Calculated properties

We ran revPBE+D3 on tetragonal zircon BiVO4 (I41/amd) and found that its aggregate shear modulus is 34.1 GPa, its Young's modulus (isotropic average) is 93.3 GPa, its Poisson coefficient ν in the isotropic approximation is 0.367, its single-crystal elastic constant C11 is 200 GPa, its single-crystal elastic constant C12 is 39.3 GPa and its single-crystal elastic constant C13 is 83.6 GPa.

We ran DFT-r2SCAN on CsCl-type LaAg (Pm-3m) and found that its aggregate shear modulus is 18.0 GPa, its Young's modulus (isotropic average) is 48.6 GPa, its Poisson coefficient ν in the isotropic approximation is 0.354, its single-crystal elastic constant C11 is 72.8 GPa, its single-crystal elastic constant C12 is 46.7 GPa and its single-crystal elastic constant C13 is 46.7 GPa. As measured, it has a C11 of 60.3 GPa (270 K, elastic constant measurement) and a C12 of 43.2 GPa (270 K, elastic constant measurement).